Computed values

[r2SCAN] Zn3CuTe4 (P-43m, No. 215), ε_biax = +2% in the (110) plane: calculated density = 5.694 g/cm3, average nearest-neighbor distance = 2.603 angstrom, shortest center-to-vertex distance in the Te coordination polyhedron = 2.573 angstrom, largest Te–ligand distance in the first coordination shell = 2.660 angstrom, strain perpendicular to the (110) plane = -2.020 %
[r2SCAN+D3(BJ)] MoNbS4 (Amm2, No. 38): calculated density = 4.689 g/cm3, average nearest-neighbor distance = 2.419 angstrom, a-axis lattice constant = 3.268 angstrom, b = 12.17 angstrom, lattice parameter c = 5.646 angstrom, mean bond length between the Nb site and its 6 nearest neighbours = 2.451 angstrom
[r2SCAN] Cr2Hf (Fd-3m, No. 227): calculated density = 10.69 g/cm3, average nearest-neighbor distance = 2.638 angstrom, a-axis lattice constant = 7.054 angstrom, mean bond length between the Hf site and its 16 nearest neighbours = 2.957 angstrom; vs observed: a = 7.14 Å; Cr2Hf (C14, P63/mmc): density 10.2 g/cm³
[HSE06+D3] CSe2 (carbon diselenide) (Cmce, No. 64), under 1.5 GPa pressure: calculated density = 3.530 g/cm3, average nearest-neighbor distance = 1.687 angstrom, shortest center-to-vertex distance in the C coordination polyhedron = 1.687 angstrom, largest C–ligand distance in the first coordination shell = 1.687 angstrom, (V − V0)/V0 = -19.44 %